Computed values

At the r²SCAN+rVV10 level, DyICl2 (Cmcm, No. 63) (temperature: 300) shows a lattice thermal conductivity along the most conductive direction at 300 K (BTE, r2SCAN) of 3.66 W m-1 K-1, an isotopically pure average lattice thermal conductivity at 300 K (r2SCAN, BTE) of 2.05 W m-1 K-1, a 4ph scattering rate Γ_4ph normalised by the total rate for heat-carrying modes at 300 K (BTE with r2SCAN force constants) of 6.5 %, a Λ at κ_cum/κL = 0.5 (r2SCAN phonon BTE, 300 K) of 17.9 nm, a lattice thermal conductivity along the a axis at 300 K from the Boltzmann transport equation with r2SCAN of 3.66 W m-1 K-1 and a b-axis κl at T = 300 K obtained by solving the BTE with the r²SCAN functional of 0.67 W m-1 K-1.
At the DFT-r2SCAN level, a (010) slab of Zr2Co2Pb intermetallic (Cmmm, No. 65) shows an electron work function of 4.37 eV.
According to DFT-r2SCAN, LaIrGa6 intermetallic (P4/mmm, No. 123) has a cell volume per atom of 18.9 Å³/atom.
According to DFT-r2SCAN, ZrCu4Ag intermetallic (F-43m, No. 216) has a mass density of 9.04 g/cm3, an E_compound − E_competing phases of -24 meV per atom, a cohesive energy per atom of 4.18 eV/atom and an electronic density of states at the Fermi level N(EF) of 0.61 per eV per atom.
At the DFT-r2SCAN level, HfOSe (P213) shows a formation energy of -2.61 eV/atom.
According to DFT-r2SCAN, Ni3ZnC (nickel zinc carbide) (Pm-3m, No. 221) has a cell volume per atom of 10.4 Å³/atom.
At the r²SCAN+rVV10 level, Li2CaSiO4 (I-42m) shows a cell volume per atom of 10.1 Å³/atom. Experiment gives it a volume of 10.33 Å³/atom (diffraction).
At the r²SCAN+rVV10 level, BaAu2SnS4 (C2221) shows a cell volume per atom of 25.2 Å³/atom.
At the DFT-r2SCAN level, LiAlTe2 (I-42d) shows a cell volume per atom of 30.2 Å³/atom.
At the Boltzmann equation in the hybrid HSE06 level, Ta2O5 (Pmmn) shows a ratio of coherences' conductivity κC to total lattice thermal conductivity at 300 K (Boltzmann equation, HSE06) of 3.80 %, a κL,max/κL,min (HSE06, 300 K) of 3.2, a HSE06 lattice thermal conductivity along the least conductive direction at 300 K of 5.95 W m-1 K-1, a mode-averaged phonon linewidth normalized by frequency at 300 K with the HSE06 hybrid functional of 2.3 % and a HSE06-BTE ⟨κl⟩ at 300 K of 12.18 W m-1 K-1. In the lab, Ta2O5 (phase not stated) shows a thermal conductivity of 0.2 W/(m K) (thin film coating, photothermal displacement).
At the DFT-r2SCAN level, LaSc2O4 (lanthanum scandium oxide) (Cmcm, No. 63) shows a modulus of rigidity (G) of 88 GPa and a Young's modulus of 225 GPa.
According to r²SCAN+rVV10, La4Te3S (Pm-3m, No. 221) has a net magnetization of 0.00 μB/atom.
At the r²SCAN+rVV10 level, Ca5In2Sb6 (calcium indium antimonide) (Pbam, No. 55) shows a formation energy of -0.93 eV/atom.
At the r²SCAN with the gap of HSE06, with independent particles level, MgZnS2 (magnesium zinc sulfide) (P-4m2, No. 115) shows a k (film, λ = 633 nm) of 0.00 and a thin-film refractive index (n) at λ = 633 nm of 2.18.
At the DFT-r2SCAN level, ScMg2Cu (I4/mmm) shows a cell volume per atom of 19.5 Å³/atom.
According to DFT-r2SCAN, Zr2TiC3 (zirconium titanium carbide) (P-3m1, No. 164) has a r2SCAN resistivity of a square wire of width 8 nm at 300 K, including any spin-orbit correction of 49.7 micro-ohm cm, a Drude relaxation time at 300 K (r2SCAN, with any spin-orbit correction) of 23.6 fs, an electrical resistivity due to phonon scattering at 77 K in the Ziman approximation, using r2SCAN with any correction for spin-orbit interaction of 0.87 micro-ohm cm, a ħω_p (r2SCAN, incl. any SOC correction) of 3.45 eV, a relative temperature coefficient of the electron-phonon resistivity, d(ln ρ)/dT, at 300 K of 0.508 % per K and a maximum-to-minimum directional resistivity ratio from r2SCAN with any spin-orbit coupling correction of 1.11.
According to DFT-r2SCAN, a (001) slab of Zr4N5 (zirconium nitride) (I4/m, No. 87) has an electron work function of 2.81 eV.
According to r²SCAN+rVV10, ZrNbO4 (zirconium niobium oxide) (C2/m, No. 12) has a modulus of rigidity (G) of 96 GPa and a Young's modulus of 246 GPa.
According to DD-r²SCANH with spin-orbit coupling, Zn2TaN3 (Cmc21) has a lowest direct band-to-band transition energy minus band gap in DD-r2SCANH of 0.07 eV.
According to strained cells' stresses (r²SCAN), Y6TeO12 (R-3, No. 148) has a longitudinal elastic constant supplied to AMSET of 255 GPa.
According to DFT-r2SCAN, NiTeO4 (P21/c) has a B0 of 167 GPa.
According to DFT-r2SCAN, Ni3PtAl4 intermetallic (P4/mmm, No. 123) has a lowest principal value of ρe-ph at 300 K from the r2SCAN functional of 10.51 micro-ohm cm.
According to DFT-r2SCAN, Ba3Sc2O6 (I4/mmm) has a net magnetization of 0.00 μB/atom.
At the rev-vdW-DF2 level, YAlC (yttrium aluminum carbide) (Cmcm, No. 63) shows a mass density of 4.37 g/cm3, an E_compound − E_competing phases of -14 meV per atom and an electronic density of states at the Fermi level N(EF) of 0.13 per eV per atom.
At the Boltzmann equation in the hybrid HSE06 level, κ-Al2O3 shows a ratio of coherences' conductivity κC to total lattice thermal conductivity at 300 K (Boltzmann equation, HSE06) of 13.25 %, a max/min LTC anisotropy at 300 K (DFT-HSE06 + BTE) of 1.34, a LTC in the most thermally resistive direction at 300 K from the phonon Boltzmann equation at the HSE06 level of 7.59 W m-1 K-1, a mean relative phonon linewidth at 300 K (BTE, HSE06) of 1.26 % and an orientation-averaged phonon thermal conductivity at 300 K calculated with the HSE06 hybrid functional of 8.54 W m-1 K-1. Experiment gives Al2O3 (alumina) a thermal conductivity of 35 W/(m K).
At the DFT-r2SCAN level, Na3Ag (Pmmn) shows a formation energy of 0.04 eV/atom.
At the r²SCANh level, MnIn2F6 (manganese indium fluoride) (Imma, No. 74) shows a formation energy of -2.65 eV/atom.
At the r²SCAN+U with independent particles and r²SCAN+U's gap level, Gd2W2O9 (gadolinium tungsten oxide) (P21/c, No. 14) shows a νd of 18.4, a polarization anisotropy of the absorption onset of 0.25 eV, a high-frequency dielectric constant ε∞ in the independent-particle approximation of 5.19, an absorption coefficient at 589 nm of 0.00 per μm and a maximum theoretical power conversion efficiency (PCE) of a solar absorber layer 30 nm thick of 0.103 %.
At the r²SCAN+U level, Ca2NiO6H6 (P21/c, No. 14) (remark: without LO-TO splitting) shows a highest phonon wavenumber at q = 0 (without LO–TO splitting) of 3734 cm^-1.
According to DFT-PBEsol, a (210) slab of orthorhombic MgGeN2 has a surface energy σ of 1.91 J/m2.
According to DFT-r2SCAN, Na3BaGe3 (sodium barium germanide) (P63/m, No. 176) has a modulus of rigidity (G) of 17 GPa and a Young's modulus of 41 GPa.
According to DFT (LDA), Rh3P2 (rhodium phosphide) (P-4m2, No. 115) has a formation energy of -0.75 eV/atom.